Calculated properties

cobalt chloride [C2/m] / r²SCAN (remark: not the ground state) / highest spin moment of any atom 2.610 Bohr magnetons [experiment: CoCl2 (rhombohedral, R-3m): ordered moment = 3.1 μB (for Co, neutron diffraction)]
intermetallic Lu₄GdPd₂In₄ [Pbam] / PBE+U / highest spin moment of any atom 7.050 Bohr magnetons
CrN [I4/mmm], at 2.5 GPa / HSE / highest spin moment of any atom 2.668 Bohr magnetons [experiment: CrN (phase not stated) at ambient pressure: ordered moment = 2.4 μB (for Cr, 77 K)]
MnZnAl₄Te₈ (manganese zinc aluminum telluride) [C2] / PW91 / highest spin moment of any atom 4.529 Bohr magnetons
S1 Se3 Sn1 V1, atomically thin sheet, isotropic in-plane strain of +1.6% / GGA-PBE / highest spin moment of any atom 1.128 Bohr magnetons
MnAl [Pm-3m] / HSEsol / highest spin moment of any atom 3.497 Bohr magnetons [experiment: MnAl (τ, P4/mmm): ordered moment = 1.94 μB (for Mn)]
manganese(II) iodide [C2/m], uniaxial strain ∥ [010]: +3.6%, transverse dimensions constant / rev-vdW-DF2 / highest spin moment of any atom 4.314 Bohr magnetons / strain energy 5.973 meV/atom / uniaxial stress (+ tensile, − compressive) 1.587 GPa [experiment: unstrained MnI2 (hexagonal, P-3m1): ordered moment = 4.6 μB (for Mn, neutron diffraction)]
LaSb2FeO6 [R3], at 7.5 GPa / HSE03 / highest spin moment of any atom 4.148 Bohr magnetons
intermetallic SrMnBi₂ [I-4m2], uniaxial [110] strain of +1.5% / GGA-PBEsol / highest spin moment of any atom 3.724 Bohr magnetons / strain energy 1.534 meV/atom / uniaxial stress (+ tensile, − compressive) 1.188 GPa [experiment: unstrained SrMnBi2 (I4/mmm): ordered moment = 3.75 μB (single crystal, for Mn, 10 K, single-crystal neutron diffraction)]
TlSnCrF₇ (thallium tin chromium fluoride) [Cmcm] / r²SCAN / highest spin moment of any atom 3.730 Bohr magnetons
EuPd2Sn2 [P4/nmm] / GGA-PBEsol / highest spin moment of any atom 6.518 Bohr magnetons
Fe2Nb2O7 [Ima2] / PBE+U / highest spin moment of any atom 3.730 Bohr magnetons
Sr₂MnTl₂O₆ (strontium manganese thallium oxide) [I4/mmm] / PBE+U / highest spin moment of any atom 3.830 Bohr magnetons
CrGeTe3, sheet / GGA-PBE / highest spin moment of any atom 2.970 Bohr magnetons
sodium nickel oxide [Cmcm], (110)-layered antiferromagnetic order / LDA / highest spin moment of any atom 0.663 Bohr magnetons [experiment: NaNiO2 (monoclinic Jahn-Teller distorted layered structure, C2/m): ordered moment = 1 μB (powder, for Ni, neutron diffraction)]
Na₄CuPdF₈ (sodium copper palladium fluoride) [P-1], +0.8% equibiaxial strain in (100) / vdW-DF-cx / highest spin moment of any atom 0.675 Bohr magnetons